Computed values

r2SCAN run on Ti-Zn-Sn compound Ti6ZnSn (P4/mmm, no. 123), -3% uniaxial strain along [001] finished: volume = 16.9 Å³ per atom
HSE06 run on NaBaTeF (P4/nmm, no. 129) finished: volume = 27.6 Å³ per atom
PBEsol run on Cd4SeTeS2 (Amm2, no. 38) finished: volume = 27.6 Å³ per atom
rev-vdW-DF2 run on In2TeSe (P-6m2, no. 187), P-6m2 order with 33% unlike pairs finished: volume = 32.9 Å³ per atom
HSE06 run on palladium zinc oxide (Pd3ZnO6) (Cmmm, no. 65), -1% uniaxial strain along [010] finished: volume = 10.8 Å³ per atom
r2SCAN run on molybdenum chromium carbide (MoCr2C) (Cmcm, no. 63) finished: volume = 10.5 Å³ per atom
PET-OMAD-S (machine-learned potential) run on CdIn2SnAs3P (Cm, no. 8), Cm order with 50% unlike pairs finished: volume = 27.4 Å³ per atom
r2SCAN run on Zr-Ni-Al compound Zr5Ni4Al (P4/m, no. 83), +0.8% uniaxial strain along [110] finished: volume = 17.0 Å³ per atom
PET-OMAD-S+D3(BJ) (machine-learned potential) run on LuAlCl6 (C2) finished: volume = 24.1 Å³ per atom
rev-vdW-DF2 run on NbPt3Se6Te2 (P3m1, no. 156) finished: volume = 22.5 Å³ per atom
r2SCAN run on Ga5Al3AsSb7 (Pmm2, no. 25) finished: volume = 28.3 Å³ per atom
r2SCAN run on calcium bismuth oxide (Ca2Bi2O7) (C2/m, no. 12) finished: volume = 17.6 Å³ per atom
PBEsol run on iron nickel aluminum boride (Fe2NiAl2B2) (Cmmm, no. 65) finished: volume = 9.7 Å³ per atom
r2SCAN+SOC run on Lu-In-Sn compound LuInSn2 (P4/nmm, no. 129) finished: volume = 24.5 Å³ per atom
HSE06+D3 run on lutetium indium chloride (LuInCl6) (C2, no. 5) finished: volume = 29.0 Å³ per atom
vdW-DF run on NbF5 (P4/n), at 6 GPa finished: volume = 12.4 Å³ per atom [experiment: NbF5 (C2/m) at ambient pressure: volume = 14.72 Å³/atom (diffraction)]